DFT results

Within N12, tetragonal Ag2SrSe2 (space group I4/mmm) (remark: doubtful) is found to have an ε_∞ (isotropic average) of 10.83 and a n_avg (long-wavelength limit, mean over directions) of 3.291.
Within r2SCAN+D3(BJ)-ATM, tetragonal Cs2GeF2Cl4 (space group I4/mmm) is found to have an ε_∞ (isotropic average) of 2.446, a n_avg (long-wavelength limit, mean over directions) of 1.564 and a linear birefringence (e-ray index minus o-ray index) of -0.058.
rhombohedral Li4AgNBr2 (space group R-3m) was studied in DFT (PBEsol) (remark: doubtful), where its ε_∞ (isotropic average) equals 5.413 and its n_avg (long-wavelength limit, mean over directions) equals 2.326.
Within DFT (PBEsol), tetragonal V2ScLuO8 (space group I-4m2) is found to have an ε_∞ (isotropic average) of 4.800, a n_avg (long-wavelength limit, mean over directions) of 2.191 and a linear birefringence (e-ray index minus o-ray index) of 0.210.
cubic ordered LiCl0.75Br0.25 (space group Pm-3m) was studied in DFT (r2SCAN), where its ε_∞ (isotropic average) equals 2.919, its n_avg (long-wavelength limit, mean over directions) equals 1.708 and its linear birefringence (e-ray index minus o-ray index) equals 0.000.
monoclinic ordered KLiTe0.25Se0.75 (space group Pm) was studied in DFT (PBEsol), where its ε_∞ (isotropic average) equals 4.435 and its n_avg (long-wavelength limit, mean over directions) equals 2.106.
Within DFT (PBEsol), monoclinic NbLaCa2O6 (space group C2/m) is found to have an ε_∞ (isotropic average) of 4.750 and a n_avg (long-wavelength limit, mean over directions) of 2.179.
Within DFT (r2SCAN), Rb2TlI3 (space group Immm) is found to have an ε_∞ (isotropic average) of 3.301 and a n_avg (long-wavelength limit, mean over directions) of 1.817.
Within DFT (PBEsol), rhombohedral ordered Lu2Si0.5Ge1.5O7 (space group R-3m) is found to have an ε_∞ (isotropic average) of 4.402, a n_avg (long-wavelength limit, mean over directions) of 2.098 and a linear birefringence (e-ray index minus o-ray index) of 0.019.
Within DFT (PBEsol), HfSe2 (space group Pbca) (remark: doubtful) is found to have an ε_∞ (isotropic average) of 15.99 and a n_avg (long-wavelength limit, mean over directions) of 3.998. Experiment gives HfSe2 (P-3m1) an electronic permittivity of 7.25 (in the basal plane, FTIR micro-reflectance) and a refractive index of 2.84.
Na2PbGeTe2Se2 (space group Fmm2) was studied in DFT (r2SCAN), where its ε_∞ (isotropic average) equals 8.788 and its n_avg (long-wavelength limit, mean over directions) equals 2.965.
Within AK13, tetragonal ordered Ga0.2Al0.8N (space group I4/m) is found to have an ε_∞ (isotropic average) of 5.109, a n_avg (long-wavelength limit, mean over directions) of 2.260 and a linear birefringence (e-ray index minus o-ray index) of 0.013.
Within DFT (r2SCAN), rhombohedral BiAg2NaCl6 (space group R3) is found to have an ε_∞ (isotropic average) of 3.658, a n_avg (long-wavelength limit, mean over directions) of 1.913 and a linear birefringence (e-ray index minus o-ray index) of -0.044.
CsRbSiH6 (space group F-43m) was studied in DFT (r2SCAN), where its ε_∞ (isotropic average) equals 2.862, its n_avg (long-wavelength limit, mean over directions) equals 1.692 and its linear birefringence (e-ray index minus o-ray index) equals 0.000.
Within r2SCAN+D3(BJ), AlInWO6 (space group P312) (+1% biaxial strain in the (10-10) plane) is found to have an ε_∞ (isotropic average) of 5.275 and a n_avg (long-wavelength limit, mean over directions) of 2.297.
CaGa2SiN4 (space group I-42m) was studied in DFT (r2SCAN), where its ε_∞ (isotropic average) equals 5.341, its n_avg (long-wavelength limit, mean over directions) equals 2.311 and its linear birefringence (e-ray index minus o-ray index) equals -0.053.
orthorhombic ThCa2Te4 (space group Cmmm) was studied in DFT (PBEsol), where its ε_∞ (isotropic average) equals 7.443 and its n_avg (long-wavelength limit, mean over directions) equals 2.728.
Li2AgPS4 (space group I-42m) was studied in DFT (PBEsol), where its ε_∞ (isotropic average) equals 5.619, its n_avg (long-wavelength limit, mean over directions) equals 2.370 and its linear birefringence (e-ray index minus o-ray index) equals -0.231.
monoclinic ZnCdMgS3 (space group Cm) was studied in DFT (r2SCAN), where its ε_∞ (isotropic average) equals 4.814 and its n_avg (long-wavelength limit, mean over directions) equals 2.194.
tetragonal Cd2BeSTe2 (space group I-4m2) was studied in DFT (PBEsol) (remark: doubtful), where its ε_∞ (isotropic average) equals 7.880 and its n_avg (long-wavelength limit, mean over directions) equals 2.807.
Within DFT (r2SCAN), In2Ga2AlAs3P2 (space group Cm) (remark: doubtful) is found to have an ε_∞ (isotropic average) of 10.22 and a n_avg (long-wavelength limit, mean over directions) of 3.197.
Within DFT-LDA, MgZrF6 (space group Fm-3m) is found to have an ε_∞ (isotropic average) of 2.050, a n_avg (long-wavelength limit, mean over directions) of 1.432 and a linear birefringence (e-ray index minus o-ray index) of 0.000.
Within r2SCAN+D3(BJ)-ATM, monoclinic MgCaSrTeO6 (space group Cm) is found to have an ε_∞ (isotropic average) of 3.458 and a n_avg (long-wavelength limit, mean over directions) of 1.859.
Within DFT (PBEsol), orthorhombic Mg4N2Se (space group Cmcm) (remark: doubtful) is found to have an ε_∞ (isotropic average) of 7.152, an isotropic average of the lattice thermal conductivity tensor at 300 K of 4.041 W/(m·K), an isotopically pure lattice thermal conductivity κ_pure at 300 K, averaged over x, y and z of 4.104 W/(m·K) and a n_avg (long-wavelength limit, mean over directions) of 2.674.